{"compound": "HfWS4", "space_group": "P21", "method": "HSE06", "calculated band gap Eg [eV]": 0.00}
{"compound": "vanadium aluminum carbide", "system": "(11-20)-oriented slab, ~7 Å thick, indexed on the ordered crystal's axes, outermost Al replaced by Sn", "method": "HISS", "calculated band gap Eg [eV]": 0.00}
{"compound": "Sc4InGaN2", "space_group": "P-6m2", "system": "(11-20) surface plane, 8.0 Å thick layer", "method": "HISS", "calculated band gap Eg [eV]": 0.00}
{"compound": "BaPtZn", "space_group": "P-6m2", "system": "(11-20) surface plane, 13.2 Å thick layer", "method": "HISS", "calculated band gap Eg [eV]": 0.00}
{"compound": "cadmium oxide", "space_group": "P63/m", "method": "r2SCAN+D3(BJ)", "calculated band gap Eg [eV]": 0.49, "expt.": "CdO (Fm-3m): optical gap = 2.3 eV"}
{"compound": "orthorhombic gersdorffite (nickel arsenic sulfide)", "system": "(010) surface plane, 16.8 Å thick layer", "method": "BEEF-vdW", "calculated band gap Eg [eV]": 0.00}
{"compound": "Rh7Co2", "space_group": "P-31m", "method": "HSE06", "remark": "not the ground state", "calculated band gap Eg [eV]": 0.00}
{"compound": "silver", "system": "(311) surface plane, 8.6 Å thick layer", "method": "HSE06", "calculated band gap Eg [eV]": 0.00, "expt.": "bulk Ag (Fm-3m): band gap = 0 eV (a metal, no gap)"}
{"compound": "Au3Ge2", "space_group": "P-1", "method": "vdW-DF3-opt2", "calculated band gap Eg [eV]": 0.00}
{"compound": "zinc-blende gallium nitride", "space_group": "F-43m", "method": "r2SCAN", "calculated band gap Eg [eV]": 2.12, "expt.": "band gap = 3.23 eV (zincblende, direct, modulated photoreflectance)"}
{"compound": "Cr5Mn", "space_group": "Cmmm", "method": "revTPSS", "calculated band gap Eg [eV]": 0.00}
{"compound": "Cd4MgSTe4", "space_group": "P1", "method": "r2SCAN", "calculated band gap Eg [eV]": 1.30}
{"compound": "Mg2YIn3", "space_group": "Cmmm", "method": "HSE06", "calculated band gap Eg [eV]": 0.00}
{"compound": "Cs4RbCuSb2", "space_group": "R-3m", "system": "(10-10) surface plane, 9.1 Å thick layer", "method": "mBEEF", "calculated band gap Eg [eV]": 0.00}
{"compound": "SrScAs", "space_group": "P4/nmm", "system": "(101) surface plane, 11.6 Å thick layer", "method": "LDA", "calculated band gap Eg [eV]": 0.00}
{"compound": "manganese disulfide", "space_group": "R-3m", "system": "atomically thin sheet, 2-layer-thick film", "method": "HSE06", "remark": "doubtful", "calculated band gap Eg [eV]": 0.49, "expt.": "bulk MnS2 (Pa-3): band gap = 2.0 eV (approximate value quoted from Zhou et al.)"}
{"compound": "InGaNAs", "space_group": "Pmc21", "method": "HSE06", "calculated band gap Eg [eV]": 0.38}
{"compound": "Ca2AgGaN", "space_group": "P21/m", "system": "(001) surface plane, 22.1 Å thick layer", "method": "HSE12s", "calculated band gap Eg [eV]": 0.00}
{"compound": "Ta6Cu3Pd", "space_group": "Amm2", "method": "r2SCAN", "calculated band gap Eg [eV]": 0.00}
{"compound": "V2NiCu", "space_group": "P4/mmm", "method": "PBEsol", "calculated band gap Eg [eV]": 0.00}
{"compound": "NbPd2", "system": "(110)-oriented slab, thickness t ≈ 9 Å", "method": "HSE12s", "calculated band gap Eg [eV]": 0.00}
{"compound": "Ta8Pd", "space_group": "I4/mmm", "system": "(100) surface, 4.8 Å film", "method": "HISS", "calculated band gap Eg [eV]": 0.00}
{"compound": "NbRhNi2", "space_group": "Pmmn", "system": "(001) surface, 13.8 Å film", "method": "PBEsol", "calculated band gap Eg [eV]": 0.00}
{"compound": "Hf2TaNbGe2", "space_group": "Immm", "system": "(001) surface, 22.0 Å film", "method": "HSE06", "calculated band gap Eg [eV]": 0.00}
{"compound": "Cd2SnGeP2As2", "space_group": "C2", "method": "PBEsol", "remark": "doubtful: the gap is so narrow that the bands may be crossed or inverted", "calculated band gap Eg [eV]": 0.11}
{"compound": "Co3Ni2Ag3", "space_group": "Cmmm", "method": "LDA", "calculated band gap Eg [eV]": 0.00}
{"compound": "Sr2AuN", "space_group": "R-3m", "method": "HISS", "calculated band gap Eg [eV]": 1.34}
{"compound": "MgCd4O5", "space_group": "I-4", "method": "r2SCAN", "calculated band gap Eg [eV]": 0.67}
{"compound": "MgLa2O4", "space_group": "Cmce", "system": "(110) surface plane, 12.5 Å thick layer", "method": "HSE06", "calculated band gap Eg [eV]": 4.39}
{"compound": "ScInGa2N4", "space_group": "C2/m", "system": "(010) surface, 7.8 Å film", "method": "HSE06", "calculated band gap Eg [eV]": 0.52}
{"compound": "HfTa3Mn2Au18", "space_group": "I4mm", "method": "N12", "calculated band gap Eg [eV]": 0.00}
{"compound": "SrZrAs2O8", "space_group": "C2/m", "method": "r2SCAN50", "calculated band gap Eg [eV]": 9.08}